DFT results

PBEsol gives the (110) surface of Mn2CoNi (P4/mmm) (8.1 Å film) a WF of 4.76 eV. LDA gives the (110) surface plane of Ta₂VC₃ (I4/mmm, no. 139) (6.6 Å slab) a WF of 3.91 eV. r2SCAN predicts that the (100) surface of CoNiAl2 (Pmma) (8.1 Å film) has a WF of 4.90 eV. PBE predicts that the (11-20) surface plane of Pt₂Si₃ (P6₃/mmc, no. 194) (5.9 Å slab) has a WF of 4.87 eV. Experiment gives the (001) surface of Mo (Im-3m) a work function of 4.53 eV (bcc, single crystal, (001) face). PBEsol predicts that the (001) surface plane of body-centered cubic molybdenum (4.7 Å slab) has a WF of 4.15 eV. PBEsol predicts that a sheet of Nb2CS2 has a WF of 5.69 eV. WC predicts that the (001) surface of WMo2 (Fmmm) (20.2 Å film) has a WF of 4.61 eV. LDA predicts that the (11-20) surface of kotulskite (PdTe) (P63/mmc) (4.2 Å film) has a WF of 4.58 eV. r2SCAN gives the (100) surface plane of Co₄Pd₃ (C2/m, no. 12) (15.6 Å slab) a WF of 4.55 eV. rev-vdW-DF2 predicts that the (11-20) surface plane of hexagonal molybdenum phosphide (8.0 Å slab) has a WF of 4.77 eV. PBE predicts that the (100) surface of AgCu2Sn (Pmn21) (6.7 Å film) has a WF of 4.45 eV. PBE gives the (100) surface plane of ordered NiGe₀.₅Si₀.₅ (P2₁, no. 4) (13.7 Å slab) a WF of 4.56 eV. PBEsol gives the (110) surface plane of MnFePtNi (P4mm, no. 99) (7.6 Å slab) a WF of 4.75 eV. When MoTe2 (1T' (monoclinic), P21/m) is measured, the work function is 4.5 eV (film, UPS). LDA predicts that a sheet of MoTe2 (P21/m) (2 layers) has a WF of 4.69 eV. PBE predicts that the (100) surface plane of Ti₂W₃ (C2/m, no. 12) (6.4 Å slab) has a WF of 3.96 eV. LDA gives the (001) surface plane of lacunar spinel GaNb₄Se₈ (10.4 Å slab) a WF of 4.90 eV. PBEsol predicts that the (11-20) surface plane of ordered Hf₀.₅Zr₀.₅ (P-6m2, no. 187) (4.8 Å slab) has a WF of 3.37 eV. When the (111) surface of Ag (Fm-3m) is measured, the work function is 4.6 eV (single crystal, (111) face, UPS secondary electron cutoff). r2SCAN+D3(BJ) predicts that the (111) surface of Ag (Fm-3m) (12.0 Å film) has a WF of 4.46 eV. PBEsol predicts that the (11-20) surface plane of CoCuSi₄ (R-3m, no. 166) (5.8 Å slab) has a WF of 5.00 eV. optB88-vdW gives the (010) surface of ZrTiSi4 (Amm2) (5.4 Å film) a WF of 4.63 eV. rev-vdW-DF2 predicts that a thin (100)-oriented layer of gallium antimonide (~11 Å thick, outermost Sb replaced by Bi) has a WF of 4.15 eV. AM05 gives the (001) surface plane of orthorhombic platinum monogermanide (6.0 Å slab) a WF of 4.58 eV. PBEsol gives the (100) surface of WMoSi4 (C2/m) (11.7 Å film) a WF of 4.52 eV. PBE gives the (11-20) surface plane of LaCo₂Ge (R-3m, no. 166) (6.1 Å slab) a WF of 3.46 eV.